PtScMg in P31m, trigonal was studied in r2SCAN+SOC, where its density of states within about 0.4 eV of the Fermi level equals 0.691 states/eV per atom.

Within vdW-DF3-opt1, Cu₃GeTe₄ in I-42m, tetragonal is found to have a density of states within about 0.4 eV of the Fermi level of 0.426 states/eV per atom.

The point defect Cu_{Co} (site 4 of 4) in Co₈MoNb₃ in P3m1, trigonal (12.5% Cu) was studied in DFT-r2SCAN, where its density of states within about 0.4 eV of the Fermi level equals 0.969 states/eV per atom, its spin polarisation near the Fermi level equals -19.73 %, its net spin moment of the cell equals 13.44 μB and its largest spin moment on one atom equals 1.848 μB.

The neutral point defect Ca_{Sr} in Ga₂CaSr₂Ge₂ in Immm, orthorhombic (35-atom cell) was studied in vdW-DF, where its density of states within about 0.4 eV of the Fermi level equals 0.298 states/eV per atom.

Within WC, the neutral point defect Vac_{Ti} (next to 3 N) in Ti₄BN₂ in Cmcm, orthorhombic (42-atom cell) is found to have a density of states within about 0.4 eV of the Fermi level of 0.514 states/eV per atom.

Within OFR2, RbMnAs in P4/nmm (remark: doubtful: this method may have relaxed the cell to another structure than the given one) is found to have a density of states within about 0.4 eV of the Fermi level of 0.386 states/eV per atom and a largest spin moment on one atom of 3.510 μB. Experimentally, it has an ordered moment of 4.05 μB (powder, for Mn, 10.6 K, neutron diffraction).

MoTi₂C₂Si in P3m1, trigonal was studied in DFT (LDA), where its density of states within about 0.4 eV of the Fermi level equals 0.414 states/eV per atom.

The point defect In_{Si} in IrCrVSi in F-43m, cubic (12.5% In) was studied in SOGGA, where its density of states within about 0.4 eV of the Fermi level equals 0.599 states/eV per atom.